Calculated properties

clinoenstatite-type MgGeO$_3$ (ε_[001] = +3%, uniaxial) was studied in PBE, where its volume equals 11 Å³/atom. Experimentally, unstrained MgGeO3 (C2/c) has a volume of 10.88 Å³/atom (293 K, diffraction).

Tl$_2$CO$_3$ (#12) (biaxial ε$_∥$ = +1.5%, (010) plane) was studied in AM05, where its calculated band gap equals 2.3 eV.

Within LDA, beta-In$_2$Se$_3$ (#166) is found to have a lowest optical phonon at the zone centre (negative if imaginary) of -43.71 cm⁻¹.

In$_3$Al$_3$AsSb$_5$ (#25) (+2% biaxial strain parallel to (001), zero out-of-plane strain) was studied in MACE-MPA-0+D3(BJ) (machine-learned potential), where its energy relative to the unstrained cell equals 8.386 meV/atom and its mean in-plane stress, positive in tension equals 2.099 GPa.